Calculated properties

At the r2SCAN meta-GGA level, CsRbK2Au2Sb2 [Pm] (-1% biaxial strain in the (001) plane) shows a V/N of 37.2 A^3/atom. At the MS-B86bl level, Ti2WRu [Fm-3m] shows a V/N of 15.1 A^3/atom. At the r2SCAN meta-GGA level, AuInSn2 [P4/mmm] shows a V/N of 24.4 A^3/atom. According to DFT (PBEsol), V2In [I4/mmm] (+3% strain applied along the [001] axis) has a V/N of 15.8 A^3/atom. At the DFT (PBEsol) level, Sc2SSeH2 [P-3m1] shows a V/N of 12.9 A^3/atom. At the r2SCAN meta-GGA level, CrTiSi2C4 [P3m1] shows a V/N of 11.2 A^3/atom. According to HSE12s, Mg2Zn2S3Se [P3m1] (+1% uniaxial strain along [11-20]) has a V/N of 22.2 A^3/atom. According to r2SCAN meta-GGA, RhAg2CuAl4 [P3m1] has a V/N of 15.6 A^3/atom. At the DFT (PBEsol) level, Sr2RuAlO6 [Fm-3m] (biaxial ε_∥ = +1%, (001) plane) (remark: not the ground state) shows a V/N of 11.4 A^3/atom. According to DFT (PBEsol), KCaBr3 [Cmcm] (-0.75% biaxial strain in the (001) plane) has a V/N of 31.0 A^3/atom. According to HSE06 hybrid DFT, Cs2AgAuTiS4 [C222] has a V/N of 28.4 A^3/atom. At the r2SCAN meta-GGA level, Ti2NiSi [P4/mmm] shows a V/N of 13.6 A^3/atom. At the r2SCAN meta-GGA level, Ti2Sn3C5 [R3m] shows a V/N of 14.8 A^3/atom. According to DFT (PBEsol), K4GaBr5 [I4] (+1% biaxial strain in the (001) plane) has a V/N of 34.6 A^3/atom. At the optPBE-vdW level, GaAl3AsP2Sb [Cm] shows a V/N of 23.9 A^3/atom. According to r2SCAN meta-GGA, LiNbO2 [P6_3/mmc] (biaxial ε_∥ = -1%, (10-10) plane) has a V/N of 9.4 A^3/atom. Experiment gives unstrained LiNbO2 (P63/mmc) a volume of 9.66 Å³/atom (diffraction).